{"formula": "Cu4TeSe5", "sg": "I4/m", "xc": "r2SCAN", "volume [Å³/atom]": 18.6}
{"formula": "Nb3Ru4Ir", "sg": "I4/mmm", "xc": "r2SCAN+SOC", "energy of formation [eV/atom]": -0.20}
{"formula": "YRh₄P₃", "sg": "P4/mmm, tetragonal", "case": "in the CaRh₄P₃ lattice", "xc": "r2SCAN", "mean distance to the nearest neighbour [Å]": 2.424, "mean distance from the Y site to its 16 nearest neighbours [Å]": 3.069}
{"formula": "Rb₂ZnH₄", "sg": "I4/mmm, tetragonal", "xc": "TASK", "calculated smallest direct gap [eV]": 3.939}
{"formula": "CaBi₂O₆", "sg": "P3̄1m, trigonal", "xc": "PBEsol", "mean electron mass [m_e]": 0.33}
{"formula": "Pt2S3Te", "sg": "P3m1", "case": "+1.5% biaxial strain in the (0001) plane", "xc": "rVV10", "density of states within about 0.2 eV of the Fermi level [states/eV per atom]": 0.266, "energy relative to the unstrained cell [meV/atom]": 4.406, "mean in-plane stress, positive in tension [GPa]": 2.257}
{"formula": "m-LaNbO₄", "xc": "HSE06", "calculated band gap [eV]": 5.37, "experimental value": "band gap 4.35 eV (monoclinic fergusonite, powder, UV-vis diffuse reflectance)"}
{"formula": "Ca₃PBr₃", "sg": "Pm3̄m, cubic", "case": "-1.5% strain along [001], no Poisson relaxation", "xc": "HSE06", "calculated band gap [eV]": 2.46}
{"formula": "Ba₂CaSbBr₂Cl", "sg": "P4/mmm, tetragonal", "xc": "rev-vdW-DF2", "energy of formation [eV/atom]": -1.93}
{"formula": "SnGe", "sg": "P-6m2", "case": "+0.75% uniaxial strain along [0001]", "xc": "HISS", "calculated band gap [eV]": 0.00}
{"formula": "Cd₇Sn", "sg": "Fm3̄m, cubic", "case": "in the Ag₇Sn lattice", "xc": "r2SCAN", "remark": "without LO-TO splitting", "top optical phonon [cm-1]": 204}
{"formula": "BeMn₃S₄", "sg": "Cm, monoclinic", "xc": "PBEsol", "shear modulus (Hill average) [GPa]": 20.29, "Young's modulus (Hill average) [GPa]": 54.69, "highest zone-centre vibration of the computed cell [cm⁻¹]": 545.6, "largest spin moment on one atom [μB]": 3.752, "Poisson's ratio (Hill average)": 0.348, "longitudinal speed of sound in a polycrystal [km/s]": 4.960}
{"formula": "Ba2Au4ZnGaIn2", "sg": "C222", "case": "+1% biaxial strain in the (001) plane", "xc": "r2SCAN+SOC", "volume [Å³/atom]": 24.6}
{"formula": "CsH₂N", "sg": "Cm, monoclinic", "case": "(100)-plane biaxial strain: +2%", "xc": "HSE06", "lowest optical phonon at the zone centre (negative if imaginary) [cm⁻¹]": 32.95}
{"formula": "WPtCu", "sg": "P4/nmm, tetragonal", "xc": "PET-OMat-S (machine-learned potential)", "remark": "without LO-TO splitting", "top optical phonon [cm-1]": 220}
{"formula": "Sc₂ZrMg", "sg": "Pmm2, orthorhombic", "xc": "r2SCAN+SOC", "volume [Å³/atom]": 23.7}
{"formula": "La₂AgSi", "sg": "Fm3̄m, cubic", "xc": "MACE-MPA-0 (machine-learned potential)", "remark": "without LO-TO splitting", "top optical phonon [cm-1]": 162}
{"formula": "CsLiNiF₆", "sg": "P312, trigonal", "xc": "PBEsol", "bulk modulus [GPa]": 27}
{"formula": "In2SeI4", "sg": "I4/mmm", "xc": "LAK", "energy of formation [eV/atom]": -0.49}
{"formula": "In2SnTe2S3", "sg": "P1", "xc": "r2SCAN", "mean electron mass [m_e]": 0.29}
{"formula": "NaCl-type CuO", "xc": "HSE06+D3(BJ)", "calculated band gap [eV]": 0.00}
{"formula": "LaVO4", "sg": "I41/a", "case": "at 1.5 GPa", "xc": "PBEsol", "calculated band gap [eV]": 3.10, "experimental value": "LaVO4 (monoclinic monazite, P21/c) at ambient pressure: band gap 3.4 eV (powder, 300 K, diffuse reflectance)"}
{"formula": "SrSnSeO₆", "sg": "P312, trigonal", "xc": "PBEsol", "static permittivity": 10.5}
{"formula": "Ga6AlAsSb6", "sg": "Imm2", "xc": "PBEsol", "energy of formation [eV/atom]": -0.14}
{"formula": "Ru₂Pt", "sg": "P6̄2m, hexagonal", "xc": "HSE06", "remark": "doubtful: it includes the strain energy of another functional's geometry", "energy of formation [eV/atom]": 0.11}
{"formula": "Fe5Pt", "sg": "Cmmm", "xc": "PBEsol", "bulk modulus [GPa]": 207}
{"formula": "RbTaO3", "sg": "Pm-3m", "xc": "r2SCAN50", "calculated band gap [eV]": 6.59}
{"formula": "MgTe", "sg": "P4₂/mnm, tetragonal", "case": "at 1 GPa", "xc": "r2SCAN", "mean electronic relative permittivity": 4.776, "long-wavelength refractive index (mean over directions)": 2.185, "birefringence (extraordinary less ordinary index)": 0.001}
{"formula": "ordered Mg₀.₈Zn₀.₂O", "sg": "I4/mmm, tetragonal", "case": "(001)-plane biaxial strain: +2.4%", "xc": "HSE06", "calculated smallest direct gap [eV]": 5.260}
{"formula": "ZnHg2Te3", "sg": "I-4m2", "xc": "PBEsol+D3(BJ)", "remark": "doubtful: it includes the strain energy of another functional's geometry", "energy of formation [eV/atom]": -0.10}
{"formula": "TaRhPt", "sg": "P6₃/mmc, hexagonal", "xc": "revTPSS", "energy of formation [eV/atom]": -0.55}
{"formula": "MgCd₂WN₄", "sg": "I4̄2m, tetragonal", "case": "in the MgZn₂WN₄ lattice", "xc": "HSE06+BSE", "binding energy of the lowest direct exciton [eV]": 0.339, "energy of the lowest bright exciton [eV]": 3.553, "refractive index at 589 nm with excitons": 2.608}